How well do first-principles methods describe Ba3Te4O11 (P-1)?

Volume: calculated: r2SCAN meta-GGA 18.71 Å³/atom; HSE06 hybrid DFT 19.06 Å³/atom; r2SCAN+rVV10 18.08 Å³/atom | experiment: 18.23 Å³/atom (diffraction)